Simulation summary

Sr2InNbO6 (space group P4/mmm) was studied in PBEsol, where its volume per atom equals 13.6 Å^3/atom. In the lab, Sr2InNbO6 (P21/c) shows a volume of 13.35 Å³/atom (diffraction).
ordered Hf0.5Zr0.5GeO4 (space group C2/m) was studied in MACE-MPA-0 (machine-learned potential), where its volume per atom equals 11.4 Å^3/atom.
L12 Pd3Fe was studied in PET-OMat-S (machine-learned potential), where its volume per atom equals 14.7 Å^3/atom.
Within LDA, PbCdS2O6 (space group Pm) (+3% uniaxial strain parallel to [001]) is found to have a volume per atom of 12.8 Å^3/atom.
B5AlP4As2 (space group Cm) was studied in MACE-MPA-0 (machine-learned potential), where its volume per atom equals 13.5 Å^3/atom.
Al6P3As2Sb (space group C2) was studied in GFN1-xTB (tight binding), where its volume per atom equals 21.9 Å^3/atom.
β-Ti was studied in AM05, where its volume per atom equals 16.7 Å^3/atom. Measurements on Ti (Im-3m) find a volume of 17.68 Å³/atom (298 K, diffraction).
Within PBE, CsSnF3 (space group Pm-3m) is found to have a volume per atom of 21.9 Å^3/atom. In experiments on CsSnF3 (P21/c), the volume is 22.72 Å³/atom (296 K, diffraction).
ScTiN2 (space group P4/mmm) was studied in LDA, where its volume per atom equals 9.9 Å^3/atom.
Fe2PtPd (space group Cmcm) was studied in SevenNet-0 (machine-learned potential), where its volume per atom equals 13.8 Å^3/atom.
WC-type TaC (space group P-6m2) was studied in PBE+SOC, where its volume per atom equals 11.6 Å^3/atom. As measured, TaC (Fm-3m) has a volume of 11.04 Å³/atom (diffraction).
Within PET-MAD-S 1.6 (machine-learned potential), TiCrAlC (space group P-3m1) (-2% biaxial strain in the (0001) plane) is found to have a volume per atom of 12.0 Å^3/atom.